crystal; space group; case; functional; remark; result; experiment
Ni2PdPt2Co5; P4/mmm, tetragonal; -; MACE-MPA-0 (machine-learned potential); without LO-TO splitting; highest zone-center phonon frequency 229 cm-1; -
ZrTi5CrN7; R3m, rhombohedral; -; PET-OMat-S (machine-learned potential); -; formation energy -1.6 eV/atom; -
IrTlS2; P6_3/mmc, hexagonal; -; HSE06; -; "elastic constant C33 89.78 GPa; elastic constant C44 18.59 GPa; Poisson's ratio (Hill average) 0.320; longitudinal speed of sound in a polycrystal 3.581 km/s; transverse speed of sound in a polycrystal 1.844 km/s; elastic Debye temperature 225.0 K"; -
ordered Mg0.25Hg0.75S0.25Te0.75; Pmm2, orthorhombic; -; SOGGA; -; "reflectance at 589 nm 36.80 %; refractive index at 589 nm 3.437; extinction coefficient at 589 nm 1.437; refractive index at 193 nm 1.477; extinction coefficient at 193 nm 2.105"; -
TaAl2C2; C2/m, monoclinic; C2/m order; PBEsol; -; formation energy 0.0 eV/atom; -
TiSi2-type titanium digermanide; -; +1% biaxial strain in the (010) plane; r2SCAN; -; "lattice constant a 5.096 Å; lattice constant b 8.602 Å; lattice constant c 8.819 Å; density 6.636 g/cm³; mean distance to the nearest neighbour 2.640 Å; shortest distance from Ge to its first shell of neighbours 2.640 Å"; "TiGe2 (Fddd): a = 8.618, b = 5.037, c = 8.796 Å (powder XRD, on the paper's own axes); unstrained TiGe2 (TiSi2 type, Fddd): density 6.69 g/cm³ (X-ray)"
ordered Hf0.25Zr0.75O2; R-3m, rhombohedral; -; HSE06; doubtful: it includes the strain energy of another functional's geometry; formation energy -3.6 eV/atom; -
Hf3Pt2FeAl3; P-62m; -; r2SCAN; doubtful; density of states within about 0.2 eV of the Fermi level 0.425 states/eV per atom; -
beta-HgS; F-43m; +2.4% uniaxial strain along [110]; Stillinger-Weber (force field); -; volume 25 Å³/atom; unstrained HgS (F-43m): volume 25.05 Å³/atom (diffraction)
Ni3In; P63/mmc; +4.5% biaxial strain in the (0001) plane; AM05; -; "density of states within about 0.2 eV of the Fermi level 1.129 states/eV per atom; spin polarisation near the Fermi level -22.41 %; largest spin moment on one atom 0.123 μB"; -
Pb7SiC4; P3m1, trigonal; -; SCAN+rVV10; -; calculated band gap 0.0 eV; -
LaTiO3; P3m1; -; r2SCAN; -; net magnetic moment 0.2 μB/atom; LaTiO3 (phase not stated): saturation moment per atom 0.0014 μB (4.2 K, weak ferromagnet)
Na2TiF6; P-31m; -; PET-MAD-S 1.6+D3(BJ) (machine-learned potential); -; volume 12 Å³/atom; Na2TiF6 (P-3m1): volume 13.93 Å³/atom (diffraction)
PtPd3CoMo5; Pmm2, orthorhombic; -; r2SCAN; -; calculated band gap 0.0 eV; -
cubic trihafnium tetranitride; I-43d, cubic; +3% biaxial strain in the (110) plane, other dimensions held; GW (G0W0 from PBEsol); -; calculated smallest direct gap 1.730 eV; "unstrained Hf3N4 (cubic Th3P4 type, I-43d): band gap 1.8 eV (nearly direct; spectroscopy combined with theory, soft X-ray spectroscopy)"
Ga2HgNiSr; P4/mmm, tetragonal; -; PBEsol; -; formation energy -0.3 eV/atom; -
CuPdPtRu; F-43m, cubic; on the lattice of FePtPdCu; r²SCAN+rVV10; -; calculated band gap 0.0 eV; -
ZrLaSbO6; P312, trigonal; -; r2SCAN; doubtful; hole mass (harmonic mean over directions) 2.134 m_e; -
Mn3Fe2Pt; P3m1; -; AM05; not the ground state; "density of states within about 0.2 eV of the Fermi level 1.434 states/eV per atom; spin polarisation near the Fermi level -20.41 %; largest spin moment on one atom 3.436 μB"; -
Ga2In3N3Sb2; Imm2, orthorhombic; -; HSE06; -; calculated band gap 0.0 eV; -
ordered MgPbS1.5Se0.5; Cmm2, orthorhombic; -; PBEsol; -; "density 4.571 g/cm³; mean distance to the nearest neighbour 2.570 Å; lattice constant a 8.408 Å; lattice constant b 8.707 Å; lattice constant c 6.334 Å; mean distance from the Pb site to its 4 nearest neighbours 2.843 Å"; -
ordered Hg0.8Zn0.2Se0.2Te0.8; I-4m2, tetragonal; +2% biaxial strain in the (001) plane; r2SCAN; -; calculated band gap 0.0 eV; -
LaV2O6; C2/m; +3% biaxial strain in the (010) plane; PBEsol; -; "lattice constant a 11.06 Å; lattice constant b 3.771 Å; lattice constant c 7.093 Å; density 3.914 g/cm³; mean distance to the nearest neighbour 1.818 Å; shortest distance from V to its first shell of neighbours 1.647 Å"; -
CsZnF3; Pm-3m; -; HSE06; -; "density 5.544 g/cm³; mean distance to the nearest neighbour 2.298 Å; lattice constant a 4.244 Å; mean distance from the Zn site to its 4 nearest neighbours 2.122 Å"; -